DFT results

DFT (PBEsol) predicts that Y3Au2 [P4/mbm] has a volume of 24 Å³/atom. Experiment gives it a volume of 25.38 Å³/atom (293 K, diffraction).

PBE+D3(BJ) gives hexagonal LiO a volume of 8 Å³/atom. In experiments on LiO (P63/mmc), the volume is 8.37 Å³/atom (diffraction).

r2SCAN meta-GGA predicts that TlGaTe2 [I4/mcm] has a volume of 32 Å³/atom. Measurements on it find a volume of 30.48 Å³/atom (diffraction).

DFT (PBEsol) predicts that As1 Ga2 P1 [Cm, monoclinic] has a volume of 21 Å³/atom.